First-principles data

RbCdInBi2 (space group P21/m) by r2SCAN+rVV10 → K_0 24 GPa
Be13Si2P6 (space group I-43m) by DFT-r2SCAN → K_0 97 GPa
chalcopyrite AuInTe2 by r2SCAN+rVV10 → K_0 52 GPa
Heusler Co2TiSi by DFT-r2SCAN → K_0 218 GPa
CsCuMgF6 (space group Cm) by r2SCAN+U → K_0 60 GPa
Ba3RuNb4O15 (space group P4/mbm) by DFT-r2SCAN → K_0 171 GPa
RbBC8 (space group P-62m) by DFT-r2SCAN → K_0 89 GPa
vanadium digermanide (VGe2) (space group P6222) by DFT-r2SCAN → K_0 145 GPa
Ti4CrAl3 (space group P4/mmm) by DFT-r2SCAN → K_0 109 GPa
VPd6Tl (space group Fm-3m) by DFT-r2SCAN → K_0 160 GPa
CsAl2I7 (space group Pnma) by DFT-r2SCAN → K_0 5 GPa
Mg2Hf3Ta2N8H2 (space group R-3m) by DFT-r2SCAN → K_0 122 GPa
In2TeS4 (space group I4/m) by r2SCAN+rVV10 → K_0 27 GPa
SrCu2O3 (space group I41/amd) by r2SCAN+U → K_0 108 GPa
silver aluminium oxide (AgAlO2) (space group P31m) by DFT-r2SCAN → K_0 74 GPa
Sr4Sb2O9 (space group P21/c) by DFT-r2SCAN → K_0 121 GPa
KCaGd3Y2O5Cl6 (space group P31m) by DFT-r2SCAN → K_0 28 GPa
VMoO3 (space group R-3) by r2SCAN+U → K_0 210 GPa
V2O5 (space group C2/c) by r2SCAN+rVV10 → K_0 34 GPa [expt.: V2O5 (Pmmn): bulk modulus 50 GPa]
Mg4CdZnNiO7 (space group R3m) by r2SCAN+U → K_0 172 GPa
WRe3C2 (space group P63/mmc) by DFT-r2SCAN → K_0 406 GPa
lithium aluminum nitride (Li3AlN2) (space group Ia-3) by DFT-r2SCAN → K_0 112 GPa
Cd2Nb2O6F (space group Fd-3m) by DFT-r2SCAN → K_0 139 GPa
Fe2Se3 (space group P-3m1) by DFT-r2SCAN → K_0 60 GPa
ZnFeMoO4 (space group Imma) by r2SCAN+U → K_0 172 GPa
TeS5 (space group C2) by r2SCAN+rVV10 → K_0 18 GPa
RaSiF6 (space group F-43m) by DFT-r2SCAN → K_0 31 GPa
ilmenite-type potassium metaantimonate by r2SCAN+rVV10 → K_0 82 GPa
Mn2PdGa (space group I4/mmm) by DFT-r2SCAN → K_0 108 GPa
KFe2OF5 (space group P4/mmm) by r2SCAN+U → K_0 104 GPa
NaCl-type stannous selenide by r2SCAN+rVV10 → K_0 56 GPa [expt.: SnSe (alpha-SnSe, GeS type, orthorhombic Pnma): bulk modulus 31.1 GPa (synchrotron powder XRD in DAC)]
RbNaCrSe2 (space group P21/m) by r2SCAN+rVV10 → K_0 27 GPa